| Crystal | Symmetry | System | Method | Remark | Result | experiment |
|---|---|---|---|---|---|---|
| (010)-oriented Ga3N2P surface | #36 | thickness t = 8.8 Å | HSE06 hybrid DFT | - | ionization energy 5.96 eV | - |
| CaIrAu | Imma | - | PET-OMat-S (machine-learned potential) | - | B_0 114 GPa | - |
| Cu4CsS3 | #123 | neutral Cu vacancy, cell size N_atoms = 32 | r2SCAN+SOC | - | D(E) averaged from about 0.4 eV below to about 0.4 eV above E_F 0.556 states/eV per atom | - |
| Zn3Cd2MgO6 | #157 | - | DFT (PBEsol) | - | harmonic average of the effective mass of holes over crystal directions 0.411 m₀ | - |
| SnTiS3Se | - | neutral Ti vacancy in a sheet, vs. pure elements, 36 atoms/cell | HSE06 hybrid DFT | doubtful: it includes the strain energy of another functional's geometry | E_form 4.87 eV | - |
| (110)-oriented CdKRbO2 surface | #107 | thickness t = 5.6 Å | WC | - | computed E_g (direct) 1.895 eV | - |
| CuAg3F8 | #166 | neutral Ag self-interstitial, cell size N_atoms = 24 | PBEsol+DMFT | - | maximum dynamically screened moment of a d shell in the paramagnetic state 0.858 μ_B; largest instantaneous d-electron local moment 0.970 μ_B | - |
| ZrHfCTe | #186 | - | HSEsol | - | D(E) averaged from about 0.4 eV below to about 0.4 eV above E_F 0.218 states/eV per atom | - |
| Pd6FeW | #123 | - | r2SCAN meta-GGA | - | unit-cell edge length a 3.893 angstrom; cell length c 7.737 angstrom | - |
| (10-10)-oriented In3CuAg3 surface | #194 | thickness t = 14.4 Å | DFT (PBEsol) | - | E_surf 0.70 J m⁻² | - |
| Ga3B5N4As4 | Cm | neutral As-on-Ga antisite (next to 2 N), 32-atom cell | r2SCAN+rVV10 | - | D(E) averaged from about 0.4 eV below to about 0.4 eV above E_F 0.087 states/eV per atom | - |
| SiBiTe3 | - | substitutional Ge impurity at the Bi site in a sheet, site fraction 1/6 | DFT-LDA | - | computed largest energy gap near the Fermi level 1.087 eV; computed energy separation between the highest filled and lowest empty states 0.000 eV | - |
| tin sesquiselenide (Sn2Se3) | #166 | neutral Sn vacancy, supercell of 35 atoms, under tin-rich conditions | rVV10 | - | E_form 1.71 eV | - |
| (11-20)-oriented ZnMn2C surface | #166 | thickness t = 8.4 Å | HISS | - | D(E) averaged from about 0.2 eV below to about 0.2 eV above E_F 0.239 states/eV per atom; electron spin polarization in an energy window around E_F -19.11 %; maximum local spin moment 3.486 μ_B | - |
| Ca2Ag5Zn5 | Pmmm | - | HSE06 hybrid DFT | - | D(E) averaged from about 0.4 eV below to about 0.4 eV above E_F 0.374 states/eV per atom | - |
| Al2RaTe4 | #97 | substitutional Y impurity at the Ra site, site fraction 1/4 | r2SCAN meta-GGA | doubtful | substitutional energy 2.66 eV | - |
| barium zinc oxysulfide (BaZnOS) | #29 | (100) slab, thickness t = 15.6 Å | r2SCAN+D4 | - | computed bandgap 2.37 eV | bulk BaZnOS (Cmcm): optical gap 3.9 eV (give or take 0.3, at an unstated temperature, by diffuse-reflectance spectroscopy) |
| HfSr2S4 | #55 | substitutional Te impurity at the S site (next to 2 Hf), site fraction 1/16 | vdW-DF3-opt2 | - | substitutional energy 1.40 eV | - |
| Zn2Cu4SiGeSe8 | #38 | - | r2SCAN meta-GGA | - | E_form -0.46 eV atom⁻¹ | - |
| (110)-oriented Fe4MnV5 surface | #123 | thickness t = 6.0 Å | DFT (PBEsol) | - | E_surf 2.85 J m⁻² | - |
| AuBa2P | - | (110)-oriented film, approximately 8 Å thick, indexed in the ordered unit cell, with Sb on the outermost P sites | DFT (PBEsol) | - | ionization energy 3.15 eV | - |
| (100)-oriented Ag3Au8 surface | #12 | thickness t = 8.8 Å | DFT (PBEsol) | - | D(E) averaged from about 0.2 eV below to about 0.2 eV above E_F 0.299 states/eV per atom | - |
| Nb8As3P5 | #25 | - | r2SCAN meta-GGA | - | D(E) averaged from about 0.4 eV below to about 0.4 eV above E_F 0.252 states/eV per atom | - |
| (110)-oriented Bi2SnHg surface | #225 | thickness t = 10.8 Å | HSE06 hybrid DFT | doubtful | WF 4.07 eV | - |
| Al5Ba5P | #187 | - | r2SCAN meta-GGA | - | D(E) averaged from about 0.4 eV below to about 0.4 eV above E_F 0.372 states/eV per atom | - |
| Bi3SbS2Te4 | #6 | nanosheet, number of layers: 1 | r2SCAN+rVV10 | doubtful: it includes the strain energy of another functional's geometry | E_form -0.22 eV atom⁻¹ | - |
| (110)-oriented AlNiCoNb surface | #216 | thickness t = 10.4 Å | DFT-LDA | doubtful | WF 4.59 eV | - |
| trimanganese silicide (Mn3Si) | #123 | - | DFT (PBEsol) | - | D(E) averaged from about 0.4 eV below to about 0.4 eV above E_F 1.156 states/eV per atom; electron spin polarization in an energy window around E_F 51.03 % | - |
| Co8Ti | #139 | - | r2SCAN meta-GGA | doubtful | unit-cell edge length a 7.556 angstrom; cell length c 3.549 angstrom | - |
| CuCNS | P63mc | Zr substituting for Cu, 1 in 8 | r2SCAN+D3(BJ) | - | net magnetic moment of the simulation cell (spin only) 3 μ_B; maximum local spin moment 0.816 μ_B | - |
| In2PAs | #156 | neutral As vacancy (site 3 of 4), cell size N_atoms = 48 | r2SCAN+D3(BJ)-ATM | doubtful | net magnetic moment of the simulation cell (spin only) 0.973 μ_B | - |
| PdMnTe2 | #160 | - | HSEsol | - | maximum local spin moment 4.305 μ_B | - |